Computed values

According to DFT-r2SCAN, fluorite-type LaH2 (space group Fm-3m) has a density of states within about 0.2 eV of the Fermi level of 0.304 states/eV per atom, a mean Fermi velocity of 5.336 10⁵ m/s, a Drude plasma energy (mean over directions) of 3.962 eV and a resistivity times mean free path, ρλ (mean over directions) of 17.43 10⁻¹⁶ Ω m². As measured, LaH2 (Fm-3m) has a plasma energy of 3.88 eV (film, ellipsometry).
According to WC, TaWCo6 (space group P-6m2) has a density of states within about 0.2 eV of the Fermi level of 0.948 states/eV per atom.
At the WC level, HfZrCN (space group P3m1) shows a density of states within about 0.2 eV of the Fermi level of 0.310 states/eV per atom and a mean Fermi velocity of 5.243 10⁵ m/s.
According to r2SCAN+D3(BJ), HfTiGe (space group R3m) has a density of states within about 0.2 eV of the Fermi level of 0.476 states/eV per atom and a mean Fermi velocity of 2.457 10⁵ m/s.
According to WC, LuAu₂ (space group I4/mmm) has a density of states within about 0.2 eV of the Fermi level of 0.319 states/eV per atom and a mean Fermi velocity of 7.079 10⁵ m/s.
According to DFT-r2SCAN, Cu₂RhPt (space group I4/mmm) (on the lattice of Ru2RhPt) has a density of states within about 0.2 eV of the Fermi level of 1.387 states/eV per atom, a mean Fermi velocity of 2.745 10⁵ m/s, a Drude plasma energy (mean over directions) of 5.210 eV, a Drude plasma energy (in the basal plane) of 5.601 eV, a Drude plasma energy (along c) of 4.324 eV and a resistivity times mean free path, ρλ (mean over directions) of 6.803 10⁻¹⁶ Ω m².
According to optB88-vdW, scandium monoselenide (space group P6₃/mmc) (on the lattice of ScTe) has a density of states within about 0.2 eV of the Fermi level of 0.907 states/eV per atom and a mean Fermi velocity of 2.755 10⁵ m/s.
At the DFT-PBE level, VC₂ (space group P6/mmm) (on the lattice of VB2) shows a density of states within about 0.2 eV of the Fermi level of 0.714 states/eV per atom, a mean Fermi velocity of 5.281 10⁵ m/s and a largest spin moment on one atom of 0.000 μB.
At the PW91 level, CaGe (space group Cmcm) shows a density of states within about 0.2 eV of the Fermi level of 0.424 states/eV per atom.
According to DFT-PBEsol, titanium (space group P6/mmm) (at 8 GPa) has a density of states within about 0.2 eV of the Fermi level of 0.930 states/eV per atom, a mean Fermi velocity of 2.493 10⁵ m/s, a Drude plasma energy (mean over directions) of 3.682 eV, a Drude plasma energy (in the basal plane) of 3.668 eV, a Drude plasma energy (along c) of 3.711 eV and a resistivity times mean free path, ρλ (mean over directions) of 11.79 10⁻¹⁶ Ω m². Experiment gives Ti (P63/mmc) at ambient pressure a plasma energy of 2.52 eV (Drude fit by eye to infrared optical constants).
According to LDA (VWN), epsilon-TiH2 (space group I4/mmm) (at 7.5 GPa) has a density of states within about 0.2 eV of the Fermi level of 0.324 states/eV per atom, a mean Fermi velocity of 2.812 10⁵ m/s, a Drude plasma energy (mean over directions) of 3.349 eV, a Drude plasma energy (in the basal plane) of 3.257 eV, a Drude plasma energy (along c) of 3.524 eV and a resistivity times mean free path, ρλ (mean over directions) of 14.90 10⁻¹⁶ Ω m².
At the DFT-PBEsol level, ZrIrSi₃ (space group I4mm) shows a density of states within about 0.2 eV of the Fermi level of 0.404 states/eV per atom, a shear modulus (Hill average) of 35.69 GPa, a Young's modulus (Hill average) of 99.71 GPa, an elastic constant C11 of 187.9 GPa, an elastic constant C12 of 155.7 GPa and an elastic constant C13 of 121.5 GPa.
At the AM05 level, D022 titanium trialuminide shows a density of states within about 0.2 eV of the Fermi level of 0.430 states/eV per atom, a mean Fermi velocity of 4.635 10⁵ m/s, a Drude plasma energy (mean over directions) of 4.239 eV, a Drude plasma energy (in the basal plane) of 4.364 eV, a Drude plasma energy (along c) of 3.976 eV and a resistivity times mean free path, ρλ (mean over directions) of 14.45 10⁻¹⁶ Ω m².
According to DFT-r2SCAN, PtRh (space group I41/amd) has a density of states within about 0.2 eV of the Fermi level of 1.633 states/eV per atom, a mean Fermi velocity of 3.851 10⁵ m/s, a Drude plasma energy (mean over directions) of 8.010 eV, a Drude plasma energy (in the basal plane) of 8.425 eV, a Drude plasma energy (along c) of 7.110 eV and a resistivity times mean free path, ρλ (mean over directions) of 4.006 10⁻¹⁶ Ω m².
According to DFT-PBEsol, BaAlSi (space group P6̄m2) (on the lattice of BaAlGe) has a density of states within about 0.2 eV of the Fermi level of 0.574 states/eV per atom, a mean Fermi velocity of 4.219 10⁵ m/s, a shear modulus (Hill average) of 37.15 GPa, a Young's modulus (Hill average) of 88.09 GPa, an elastic constant C11 of 110.3 GPa and an elastic constant C12 of 28.74 GPa.
According to DFT-r2SCAN, silicon carbide (space group P6̄m2) has a density of states within about 0.2 eV of the Fermi level of 0.262 states/eV per atom and a mean Fermi velocity of 11.41 10⁵ m/s.
At the DFT-PBE level, B2 TiOs (space group Pm3̄m) shows a density of states within about 0.2 eV of the Fermi level of 0.212 states/eV per atom.
According to DFT-r2SCAN, ZrTiHf₂N₄ (space group I4̄m2) has a density of states within about 0.2 eV of the Fermi level of 0.346 states/eV per atom.
According to DFT-r2SCAN, RuCu (space group P6̄m2) has a density of states within about 0.2 eV of the Fermi level of 1.180 states/eV per atom, a mean Fermi velocity of 3.723 10⁵ m/s, a Drude plasma energy (mean over directions) of 7.355 eV, a Drude plasma energy (in the basal plane) of 8.044 eV, a Drude plasma energy (along c) of 5.732 eV and a resistivity times mean free path, ρλ (mean over directions) of 4.735 10⁻¹⁶ Ω m².
At the DFT-r2SCAN level, LaZn (space group Pm-3m) (on the lattice of LaCd) shows a density of states within about 0.2 eV of the Fermi level of 1.216 states/eV per atom and a mean Fermi velocity of 3.238 10⁵ m/s.
At the DFT-PBE level, Zr₂CB (space group P3̄m1) shows a density of states within about 0.2 eV of the Fermi level of 0.412 states/eV per atom and a mean Fermi velocity of 5.140 10⁵ m/s.
At the PBE+D3 level, gallium-I shows a density of states within about 0.2 eV of the Fermi level of 0.216 states/eV per atom and a mean Fermi velocity of 7.942 10⁵ m/s.
At the DFT-PBEsol level, B2 ZrRu shows a density of states within about 0.2 eV of the Fermi level of 0.307 states/eV per atom, a mean Fermi velocity of 6.948 10⁵ m/s, a shear modulus (Hill average) of 84.89 GPa, a Young's modulus (Hill average) of 223.0 GPa, an elastic constant C11 of 356.7 GPa and an elastic constant C12 of 120.1 GPa.
According to DFT-PBEsol, TiTaCu2 (space group P-6m2) has a density of states within about 0.2 eV of the Fermi level of 0.992 states/eV per atom, a mean Fermi velocity of 2.712 10⁵ m/s, a Drude plasma energy (mean over directions) of 4.558 eV, a Drude plasma energy (in the basal plane) of 4.401 eV, a Drude plasma energy (along c) of 4.857 eV and a resistivity times mean free path, ρλ (mean over directions) of 9.241 10⁻¹⁶ Ω m².